Simulation summary

Formula	Symmetry	System	Functional	Remark	Result	experimental value
Na2CoGaO4	C2/m	+2.4% uniaxial strain parallel to [010]	DFT-PBEsol	-	lowest optical-branch frequency at the BZ center (negative for an imaginary mode) 173.4 1/cm	-
ordered ZnS0.75Te0.25	Cm	-	Stillinger-Weber (force field)	-	cell volume per atom 22 Å3/atom	-
GaAl5N6	P31m	(11-20) biaxial strain, ε = -2%	DFT-PBE	-	lowest optical-branch frequency at the BZ center (negative for an imaginary mode) 201.3 1/cm; mean clamped-ion dielectric constant 4.679; long-wavelength index of refraction (isotropic average) 2.163	-
Li4TiO4	Cmcm	+0.5% uniaxial strain parallel to [001]	DFT (LDA)	doubtful: the k-points may have missed a band edge, or a crossing of bands	CBM effective mass 4.20 m_0	-
Li4NH	I41/a	(100) biaxial strain, ε = +2%	DFT-PBE	-	CBM effective mass 0.48 m_0	-
CdNiO2	R-3m	-	PBE+U	-	cell volume per atom 12 Å3/atom	-
MnFeCoNi9	Amm2	-	DFT (LDA)	-	net spin moment 1.1 μB/atom	-
HgO	P3121	-	DFT-PBE	-	calculated density 9.723 g/cm3; mean nearest-neighbor separation 2.057 Å; a 3.776 Å; c lattice constant 8.985 Å; shortest Hg–X distance (X any atom) 2.057 Å	density = 11.14 g/cm³ (trigonal), a = 3.577, c = 8.681 Å (diffraction)
MgMn6Sn6	P6/mmm	no spin	revPBE	doubtful	near-Fermi-level density of states (DOS, window half-width ≈ 0.4 eV) 1.622 states/eV per atom	-
ordered Zr0.5Ti0.5O2	P21/m	-	RPBE	doubtful: it includes the strain energy of another functional's geometry	enthalpy of formation -3.0 eV per atom	ZrTiO4 (Pbcn): formation enthalpy = -2024.1 kJ/mol (298 K)
Zn3In2Te6	P3m1	-	SevenNet-l3i5+D3(BJ) (machine-learned potential)	-	lowest optical-branch frequency at the BZ center (negative for an imaginary mode) 12.59 1/cm	-
Ge2BiSbTe5	R3m	-	rev-vdW-DF2	-	enthalpy of formation -0.1 eV per atom	-
Ca3Ag3PAs2	P-6	+2.4% biaxial strain in the (0001) plane, other dimensions held	DFT-PBEsol	-	mean nearest-neighbor separation 2.805 Å; shortest Ca nearest-neighbour distance 2.978 Å; longest Ca bond length in the first coordination shell 3.797 Å	-
Ru5Pt	Pmmn	(001) biaxial strain, ε = +1.5%	DFT-r2SCAN	-	longest Ru bond length in the first coordination shell 2.765 Å; perpendicular strain ε⊥ along the (001) normal -0.980 %	-
ordered Hf0.75Zr0.25O2	I-42m	+1% uniaxial strain parallel to [001]	DFT-PBEsol	-	mean lateral strain ε_lat -0.105 %	-
MgGeN2	P3m1	+3% uniaxial strain parallel to [0001]	DFT-PBEsol	-	cell volume per atom 12 Å3/atom	-